{"compound": "FeMnTe2", "space_group": "#164", "system": "(10-10) surface, t_film = 3.5 Å", "method": "DFT (LDA)", "work function [eV]": 4.77}
{"compound": "CrTa2Si6", "space_group": "#21", "system": "(001) surface, t_film = 6.5 Å", "method": "DFT-PBEsol", "remark": "doubtful", "work function [eV]": 4.01}
{"compound": "MoZrN2", "space_group": "#187", "system": "(11-20) surface, t_film = 7.5 Å", "method": "DFT-PBE", "work function [eV]": 3.74}
{"compound": "MoTi", "space_group": "#65", "system": "(010) surface, t_film = 18.4 Å", "method": "DFT (LDA)", "work function [eV]": 4.92}
{"compound": "Al2CuNi", "space_group": "#123", "system": "(110) surface, t_film = 8.2 Å", "method": "DFT (LDA)", "work function [eV]": 4.85}
{"compound": "NiCu3", "system": "(111)-oriented film, ~8 Å thick, outermost Cu replaced by Co", "method": "DFT-PBEsol", "work function [eV]": 5.18}
{"compound": "graphite (C)", "space_group": "#194", "system": "two-dimensional (2D) nanosheet, number of layers: 3", "method": "SCAN", "work function [eV]": 4.35, "experimental value": "C (bilayer graphene, P63/mmc): work function 4.69 eV (few layers, 2 layers, 300 K, scanning Kelvin probe microscopy)"}
{"compound": "PdBr2", "space_group": "#166", "system": "two-dimensional (2D) nanosheet, 1 monolayer", "method": "DFT-r2SCAN", "work function [eV]": 5.60}